First-principles data

DFT-PBEsol run on orthorhombic TaNbMn (Imma, no. 74), ↑↓↑↓ spin stacking of (001) planes finished: cell volume per atom = 15.5 Å^3/atom
hybrid DFT (HSE06) run on rhombohedral Ti3Ag3Pt2 (R-3m, no. 166) (remark: doubtful: it includes the strain energy of another functional's geometry) finished: ΔEf = -0.19 eV atom⁻¹
r2SCAN+rVV10 run on rhombohedral Sn3Se5Te (R3, no. 146) finished: calculated Eg (direct) = 0.773 eV
MACE-MPA-0 (machine-learned potential) run on orthorhombic LaPdGaSi (Cmcm, no. 63) (remark: without LO-TO splitting) finished: maximum zone-center phonon frequency (no LO-TO splitting) = 257 cm-1
PET-OMat-S (machine-learned potential) run on monoclinic MgLa2FeO6 (C2/m, no. 12), under an applied pressure of 4 GPa finished: cell volume per atom = 11.6 Å^3/atom
DFT-PBEsol run on tetragonal CeSn (I41/amd, no. 141) finished: cell volume per atom = 26.3 Å^3/atom
DFT (r2SCAN) run on Na2NiCl5 (I4mm) finished: maximum local spin moment = 0.862 μB
DFT (r2SCAN) run on tetragonal W2Co3Al3 (P4mm, no. 99), fixed Ti2Co3Al3 cell finished: DOS within ~0.2 eV of EF = 0.768 states/eV per atom
DFT (LDA) run on WC-type molybdenum mononitride (P-6m2, no. 187) finished: DOS within ~0.2 eV of EF = 0.517 states/eV per atom, ⟨vF⟩ = 6.525 10⁵ m/s, G_VRH = 194.8 GPa, Young's modulus E in the Hill approximation = 502.0 GPa, elastic stiffness constant C11 = 673.4 GPa, elastic stiffness constant C12 = 202.7 GPa; vs experiment: MoN (P63mc): shear modulus = 190 GPa (ultrasonic sound velocities)
hybrid DFT (HSE06) run on Na2TlPTe4 (I-42m) finished: calculated E_gap = 1.38 eV
HSE06+D3 run on C10H10Br6IN2P (C2/m), at 2 GPa finished: calculated Eg (direct) = 1.541 eV
mBEEF run on C15 ZrZn2 (Fd-3m) finished: ΔEf = -0.33 eV atom⁻¹; vs experiment: formation enthalpy = -148 kJ/mol (298 K)
PET-MAD-S 1.6 (machine-learned potential) run on Ga4NP2Sb (Pmm2) (remark: without LO-TO splitting) finished: maximum zone-center phonon frequency (no LO-TO splitting) = 465 cm-1
DFT-PBEsol run on trigonal Pt2AuTe6 (P-31m, no. 162) finished: DOS within ~0.2 eV of EF = 0.476 states/eV per atom, G_VRH = 36.41 GPa, Young's modulus E in the Hill approximation = 93.42 GPa, elastic stiffness constant C11 = 143.4 GPa, elastic stiffness constant C12 = 54.17 GPa, elastic stiffness constant C13 = 48.93 GPa
SevenNet-0 (machine-learned potential) run on tetragonal Pt3Ag2Cu2 (I4mm, no. 107) (remark: without LO-TO splitting) finished: maximum zone-center phonon frequency (no LO-TO splitting) = 228 cm-1
PET-OMat-S+D3(BJ) (machine-learned potential) run on orthorhombic Cu2BiScSe4 (Pmm2, no. 25) finished: relative energy vs. I-42m ordering = -2.861 meV/atom